Computed values

Crystal	Symmetry	Case	Method	Result	experiment
PrPdSb	F-43m	temperature: 300	Boltzmann equation in r2SCAN	average κL (r2SCAN, 300 K) 3.22 W m-1 K-1; 300 K lattice thermal conductivity (LTC) in the lowest-κ direction from r2SCAN Boltzmann transport calculations 3.22 W m-1 K-1; κph anisotropy ratio (max/min, 300 K, r2SCAN-BTE) 1.00; mean phonon Γ/ω at 300 K (r2SCAN BTE) 1.2 %; fraction of the phonon thermal conductivity carried by interband tunneling at 300 K (r2SCAN BTE) 1 %	-
pyrite-type MgF₂	-	temperature: 300	Boltzmann equation in r2SCAN	average κL (r2SCAN, 300 K) 9.76 W m-1 K-1	MgF2 (P42/mnm): thermal conductivity 14.7 W/(m K) (ceramic, 300 K, hot pressed)
Rh2O3	Pbcn	-	Boltzmann equation in r2SCAN	average κL (r2SCAN, 300 K) 48.6 W m-1 K-1	-
ThNiSn	F-43m	-	Boltzmann equation in r2SCAN	average κL (r2SCAN, 300 K) 6.5 W m-1 K-1	-
Mg₂TiO₄	Imma	temperature: 300	Boltzmann equation in r2SCAN	average κL (r2SCAN, 300 K) 16.3 W m-1 K-1; 300 K lattice thermal conductivity (LTC) in the lowest-κ direction from r2SCAN Boltzmann transport calculations 14.97 W m-1 K-1; κph anisotropy ratio (max/min, 300 K, r2SCAN-BTE) 1.21; mean phonon Γ/ω at 300 K (r2SCAN BTE) 1.1 %; fraction of the phonon thermal conductivity carried by interband tunneling at 300 K (r2SCAN BTE) 5 %	-
RhAsS	P2₁3	temperature: 300	Boltzmann equation in r2SCAN	average κL (r2SCAN, 300 K) 29.1 W m-1 K-1	-
KSrBiO₃	P-3	temperature: 300	Boltzmann equation in r2SCAN	average κL (r2SCAN, 300 K) 1.55 W m-1 K-1	-
ZnO	F-43m	-	Boltzmann equation in r2SCAN	average κL (r2SCAN, 300 K) 52.98 W m-1 K-1	ZnO (P63mc): thermal conductivity 54 W/(m K) (300 K, handbook value)